Computed values

crystal, space group, case, measured, theory, remark, result
Heusler Co2MnGa, Fm-3m, +2.4% biaxial strain in the (001) plane, "unstrained Co2MnGa (L21, Fm-3m): ordered moment 3 μB (for Mn)", GGA-PBEsol, -, "density of states within about 0.2 eV of the Fermi level 0.635 states/eV per atom; mean Fermi velocity 1.837 10⁵ m/s; spin polarisation near the Fermi level 65.53 %; largest spin moment on one atom 2.649 μB; energy relative to the unstrained cell 8.909 meV/atom; mean in-plane stress, positive in tension 5.605 GPa"
h-BN, P63/mmc, -1.2% uniaxial strain along [1-100], -, rev-vdW-DF2, doubtful, hole mass (harmonic mean over directions) 0.969 m_e
vacancy-ordered double perovskite Cs2PtCl6, Fm-3m, +0.8% uniaxial strain along [110], unstrained Cs2PtCl6 (Fm-3m): volume 29.35 Å³/atom (diffraction), PET-MAD-S 1.6 (machine-learned potential), -, volume 30.8 Å³ per atom
orthorhombic perovskite SrZrO₃, Pnma, -1.2% axial strain in the [100] direction, -, HSE, -, longest distance from O to its first shell of neighbours 2.098 Å; mean transverse strain 0.327 %
Ba₂TlPCl₂, P6̄m2, -0.75% axial strain in the [11̄00] direction, -, GGA-PBEsol, -, "energy relative to the unstrained cell 0.216 meV/atom; uniaxial stress, positive in tension -0.225 GPa"
MgLiCuSiSTe₃, P1, -, -, SevenNet-0 (machine-learned potential), -, volume 26.6 Å³ per atom
In8As7Sb, R3, -, -, PBEsol+D3, doubtful: it includes the strain energy of another functional's geometry, formation energy -0.13 eV per atom
Ge2SeTe, Cm, -, -, HSE, doubtful: it includes the strain energy of another functional's geometry, energy relative to the R3m order with 40% unlike pairs 15.65 meV/atom
TiPdGe, P6̄m2, -, -, SevenNet-0 (machine-learned potential), -, formation energy -0.70 eV per atom
ordered Ba₀.₂₅Ca₀.₇₅MgBiH, I4mm, -, -, r²SCAN, -, bulk modulus 37 GPa
ScNbF₈, Amm2, -, -, GGA-PBEsol, -, formation energy -3.37 eV per atom
Mg3ZnCd2S4Se2, P1, -, -, r²SCAN-L, doubtful: it includes the strain energy of another functional's geometry, formation energy -1.17 eV per atom
Ti₂ZrSe₄Te₂, P3̄m1, in the Hf₂ZrSe₄Te₂ lattice, -, rev-vdW-DF2, -, density of states within about 0.2 eV of the Fermi level 0.342 states/eV per atom
LaLuCu2O6, R32, at 8 GPa, -, r²SCAN, -, theoretical band gap 0.00 eV
GeCl₃, R3̄, 2 GPa, -, GW (G0W0 from HSE06), -, theoretical band gap 6.81 eV
Cr3Pt12Al, P4/mmm, -, -, optB88-vdW, -, density of states within about 0.4 eV of the Fermi level 0.973 states/eV per atom; spin polarisation near the Fermi level 51.03 %; largest spin moment on one atom 2.631 μB
Sc₂PdSi₂, C2/m, -, -, r²SCAN+rVV10, "doubtful: the average over energy may be far from the value at the Fermi level itself, and can even change the other way", density of states within about 0.2 eV of the Fermi level 0.673 states/eV per atom
C₁₆H₁₆N₂S₄, P1̄, -, -, r²SCAN+D3(BJ), doubtful, hole mass (harmonic mean over directions) 6.656 m_e
B₂Al₂AsSb₃, Fmm2, -, -, BLYP, -, density of states within about 0.2 eV of the Fermi level 0.014 states/eV per atom
HfPdSb, P6̄2m, -, -, HSEsol, -, density of states within about 0.2 eV of the Fermi level 0.647 states/eV per atom
C₃₀H₁₅IN₉, P1, 1 GPa, -, vdW-DF2, doubtful: the cell isn't fully relaxed, largest spin moment on one atom 0.062 μB
brannerite-type ZnV₂O₆, -, -, "smallest direct gap 2.6 eV (powder, diffuse reflectance)", B3LYP, -, theoretical smallest direct gap 3.897 eV
ordered Mg₀.₂₅Cd₀.₂₅Zn₀.₅S, I4̄2m, under biaxial strain of +0.75% in the (001) plane, -, HSE, -, volume 22.0 Å³ per atom
ZrCuAl, Imma, -, -, v2-sregTM, "doubtful: a missing or small moment may come from starting with too little spin, or none", net magnetic moment 0.00 μB per atom